Crystal, Symmetry, Functional, Result, expt.
monoclinic Ga₂Ag₂TeSe₃, C2, r2SCAN and r2SCAN+rVV10, refractive indices for light polarised (at θ = 81° from z and φ = 180° from x) 2.860; refractive indices for light polarised (along b) 2.881; refractive indices for light polarised (at θ = 9° from z and φ = 0° from x) 2.903, -
triclinic AlPSe₃S, P1, r2SCAN and r2SCAN+rVV10, refractive indices for light polarised (at θ = 70° from z and φ = 67° from x) 2.367; refractive indices for light polarised (at θ = 77° from z and φ = 162° from x) 2.409; refractive indices for light polarised (at θ = 24° from z and φ = −76° from x) 2.445, -
tetragonal Cd₄TeSe₂S, I-42m, DFT-r2SCAN, refractive indices for light polarised (across c) 2.560; refractive indices for light polarised (along c) 2.572, -
rhombohedral ordered MgTe₀.₅S₀.₅, R3m, r2SCAN and r2SCAN+rVV10, refractive indices for light polarised (across c) 2.129; refractive indices for light polarised (along c) 2.108, -
LaYV2O8, I-4m2, DFT-r2SCAN, refractive indices for light polarised (across c) 1.921; refractive indices for light polarised (along c) 2.116, -
tetragonal C₄H₆AgN₃, I-42d, DFT-r2SCAN, refractive indices for light polarised (across c) 1.762; refractive indices for light polarised (along c) 1.712, -
trigonal PdBaTeO₆, P312, DFT-r2SCAN, refractive indices for light polarised (across c) 2.235; refractive indices for light polarised (along c) 1.808, -
CdS, R3m, DFT-r2SCAN, refractive indices for light polarised (across c) 2.325; refractive indices for light polarised (along c) 2.335, "CdS (P63mc): refractive index = 2.48 (single crystal, along c); CdS (hexagonal, P63mc): refractive index = 2.506 (at 589 nm, in the basal plane, 298 K)"
LaY3(BO3)4, R32, DFT-r2SCAN, refractive indices for light polarised (across c) 1.810; refractive indices for light polarised (along c) 1.730, -
triclinic GaSeS, P1, r2SCAN and r2SCAN+rVV10, refractive indices for light polarised (at θ = 46° from z and φ = 40° from x) 2.373; refractive indices for light polarised (at θ = 83° from z and φ = 137° from x) 2.489; refractive indices for light polarised (at θ = 45° from z and φ = −127° from x) 2.993, -
SrAu2GeSe4, I222, DFT-r2SCAN, refractive indices for light polarised (along a) 2.942; refractive indices for light polarised (along b) 2.500; refractive indices for light polarised (along c) 2.755, -
Ba4Ti11O26, P1, DFT-r2SCAN, refractive indices for light polarised (at θ = 81° from z and φ = 90° from x) 2.125; refractive indices for light polarised (at θ = 80° from z and φ = −2° from x) 2.233; refractive indices for light polarised (at θ = 14° from z and φ = −136° from x) 2.274, -
tetragonal C12A7, I-4, DFT-r2SCAN, refractive indices for light polarised (across c) 1.635; refractive indices for light polarised (along c) 1.642, Ca12Al14O33 (I-43d): refractive index = 1.608 (at 589 nm)
monoclinic InAlSnF₆ (indium aluminum tin fluoride), Cm, r2SCAN and r2SCAN+rVV10, refractive indices for light polarised (at θ = 12° from z and φ = 180° from x) 1.724; refractive indices for light polarised (along b) 1.743; refractive indices for light polarised (at θ = 78° from z and φ = 0° from x) 1.797, -
Pb3TiO6, Cmc21, DFT-r2SCAN, refractive indices for light polarised (along a) 2.411; refractive indices for light polarised (along b) 2.409; refractive indices for light polarised (along c) 2.402, -
orthorhombic BiGaO₃ (bismuth gallium oxide), Pmc2₁, DFT-r2SCAN, refractive indices for light polarised (along a) 2.390; refractive indices for light polarised (along b) 2.219; refractive indices for light polarised (along c) 2.195, -
hexagonal NH₆InP₂O₆, P6₃mc, DFT-r2SCAN, refractive indices for light polarised (across c) 1.626; refractive indices for light polarised (along c) 1.558, -
Sb3AsS6, Cmc21, r2SCAN and r2SCAN+rVV10, refractive indices for light polarised (along a) 2.896; refractive indices for light polarised (along b) 2.902; refractive indices for light polarised (along c) 2.847, -
hexagonal molybdenum ditelluride, P-6m2, DFT-r2SCAN, refractive indices for light polarised (across c) 4.112; refractive indices for light polarised (along c) 2.280, "MoTe2 (2H, P63/mmc): refractive index = 4.84 (at 1550 nm, in the basal plane, spectroscopic ellipsometry), refractive index = 3.3 (at 1550 nm, along c, spectroscopic ellipsometry)"
KGe3TaO9, P-6c2, DFT-r2SCAN, refractive indices for light polarised (across c) 1.705; refractive indices for light polarised (along c) 1.790, -
monoclinic C₁₀H₂₄BrN₂NaO₅, C2, DFT-r2SCAN, refractive indices for light polarised (at θ = 52° from z and φ = 180° from x) 1.558; refractive indices for light polarised (at θ = 38° from z and φ = 0° from x) 1.592; refractive indices for light polarised (along b) 1.599, -
triclinic SrLa₅F₁₇ (strontium lanthanum fluoride), P1, DFT-r2SCAN, refractive indices for light polarised (at θ = 62° from z and φ = −93° from x) 1.619; refractive indices for light polarised (at θ = 34° from z and φ = 125° from x) 1.622; refractive indices for light polarised (at θ = 72° from z and φ = 6° from x) 1.628, -
rhombohedral In₂ZnGeO₆, R3, DFT-r2SCAN, refractive indices for light polarised (across c) 2.091; refractive indices for light polarised (along c) 2.038, -
tetragonal La₂ZnTi₂O₈ (lanthanum zinc titanium oxide), P-4m2, DFT-r2SCAN, refractive indices for light polarised (across c) 2.204; refractive indices for light polarised (along c) 2.166, -